DFT results

## LiBC [P63/mmc], -0.5% uniaxial strain along [1-100]
DFT-PBEsol results
lattice parameter along the a axis: 2.729 Å
c: 6.943 Å
crystallographic density Dx: 2.200 g/cc
⟨dNN⟩: 1.830 Å
shortest B–X distance (X in the first shell): 1.574 Å
first-shell B bond distance (max.): 1.580 Å
measured: unstrained LiBC (P63/mmc): a = 2.75, c = 7.054 Å (Rietveld refinement of powder diffraction)

## hexagonal LaCu2 [P6/mmm], [0001] axis strained uniaxially by +0.8%
DFT-PBEsol results
lattice parameter along the a axis: 4.264 Å
c: 3.780 Å
crystallographic density Dx: 7.421 g/cc
⟨dNN⟩: 2.676 Å
shortest Cu–X distance (X in the first shell): 2.462 Å
first-shell Cu bond distance (max.): 2.462 Å
measured: unstrained LaCu2 (P6/mmm): a = 4.345, c = 3.819 Å (diffraction)

## calcite (calcium carbonate)
DFT (r2SCAN) results
lattice parameter along the a axis: 5.021 Å
c: 16.96 Å
crystallographic density Dx: 2.693 g/cc
⟨dNN⟩: 1.506 Å
measured: a = 4.99, c = 17.002 Å (trigonal), density = 2.7 g/cm³ (calcite (Iceland spar), 290 K)

## zincblende Si0.5Ge0.5 [F-43m], under an applied pressure of 1 GPa
DFT-PBEsol results
lattice parameter along the a axis: 5.535 Å
crystallographic density Dx: 3.945 g/cc
⟨dNN⟩: 2.397 Å
shortest Si–X distance (X in the first shell): 2.397 Å
first-shell Si bond distance (max.): 2.397 Å
volume strain εV: -1.179 %

## cristobalite-like GeSe2 [I-42d]
DFT-PBEsol results
lattice parameter along the a axis: 5.793 Å
c: 9.606 Å
crystallographic density Dx: 4.751 g/cc
⟨dNN⟩: 2.377 Å
measured: a = 5.731, c = 9.691 Å (powder X-ray diffraction); GeSe2 (amorphous): density = 4.22 g/cm³

## TiCd [P4/nmm], +3% biaxial strain in the (001) plane
DFT-PBEsol results
lattice parameter along the a axis: 2.950 Å
c: 8.554 Å
crystallographic density Dx: 7.153 g/cc
⟨dNN⟩: 2.884 Å
shortest Cd–X distance (X in the first shell): 2.950 Å
first-shell Cd bond distance (max.): 3.077 Å
measured: unstrained TiCd (P4/nmm): a = 2.904, c = 8.954 Å (X-ray powder photographs)

## cubic ordered In0.25Al0.75As [P-43m]
DFT-PBEsol results
lattice parameter along the a axis: 5.778 Å
crystallographic density Dx: 4.265 g/cc
⟨dNN⟩: 2.486 Å

## antifluorite rubidium sulfide
DFT-PBEsol results
lattice parameter along the a axis: 7.666 Å
crystallographic density Dx: 2.993 g/cc
⟨dNN⟩: 3.319 Å
shortest Rb–X distance (X in the first shell): 3.319 Å
first-shell Rb bond distance (max.): 3.319 Å
measured: a = 7.64 Å (CaF2 type (C1)), density = 2.91 g/cm³ (293 K)